DFT results

crystal	space group	method	n (HSE06)	HSE06 birefringence	experiment
Na2WO4 (sodium wolframate)	C2/c	HSE06, on the structure from r2SCAN, of the electrons alone, at long wavelengths	1.763	0.111	Na2WO4 (Fd-3m): refractive index = 1.679 (powder, at 589 nm, grain immersion)
AuSiP	R3m	HSE06, on the structure from r2SCAN+rVV10, of the electrons alone, at long wavelengths	3.382	0.056	-
Rb3Lu(PO4)2 (rubidium lutetium double phosphate)	P-3	HSE06, on the structure from r2SCAN, of the electrons alone, at long wavelengths	1.613	0.035	-